Simulation summary

FeB-type NdPt | DFT (r2SCAN) (remark: 4f levels left out) | calculated bandgap: 0.00 eV
Li3TaO4 (lithium tantalum oxide) (space group P2/c, No. 13) | hybrid DFT (HSE06) | calculated bandgap: 6.17 eV [lab value: Li3TaO4 (alloy, Fm-3m): band gap = 4.65 eV]
Sr2La3In2TaO12 (space group P21/c) | DFT (r2SCAN) | calculated bandgap: 3.57 eV
Be3B7N7Te3 (space group P-1, No. 2) | G0W0 with spin-orbit coupling | calculated bandgap: 2.93 eV
HfNbO4 (space group P-1) | SCAN | calculated bandgap: 0.53 eV
As2S3 (space group I213) | hybrid DFT (HSE06) | calculated bandgap: 3.06 eV [lab value: As2S3 (monoclinic alpha (orpiment), P21/c): band gap = 2.7 eV (optical absorption)]
CaPd3Ti4O12 (calcium palladium titanium oxide) (space group Im-3, No. 204) | DFT (r2SCAN) | calculated bandgap: 0.78 eV
Ag2Pt3HfSe6 (silver platinum hafnium selenide) (space group P-3m1, No. 164) | hybrid DFT (HSE06) | calculated bandgap: 0.18 eV